Na5AuO4 in C2/m, no. 12
functional: r²SCAN
volume: 14.5 Å³ per atom

FeSn(BO3)2 in P-1, no. 2
functional: r2SCAN+U
volume: 9.9 Å³ per atom

NiMoF6 in R-3, no. 148
functional: r2SCAN+U
volume: 12.9 Å³ per atom

Ba2CdB6O12 in R-3
functional: r²SCAN
volume: 12.2 Å³ per atom

Cu2CdSiTe2S2 in C2, no. 5
functional: r²SCAN
volume: 23.2 Å³ per atom

Ca4EuO(BO3)3 in Cm, no. 8
functional: r²SCAN
volume: 12.6 Å³ per atom

Sr2Ni(SeO3)3 in P-1, no. 2
functional: r2SCAN+U
volume: 15.0 Å³ per atom

stillwellite-type CaBPO5
functional: r²SCAN
volume: 10.6 Å³ per atom
measured: volume 10.65 Å³/atom (diffraction)

SrNi2Fe(PO4)3 in Imma
functional: r2SCAN+U
volume: 11.7 Å³ per atom

BeB2C2 in Pmmn, no. 59
functional: r²SCAN
volume: 7.8 Å³ per atom

ordered Sr0.8Ca0.2Se in I4/mmm, no. 139
functional: r2SCAN+rVV10
volume: 29.5 Å³ per atom

In2Ir2O7 in Fd-3m, no. 227
functional: r²SCAN
volume: 11.4 Å³ per atom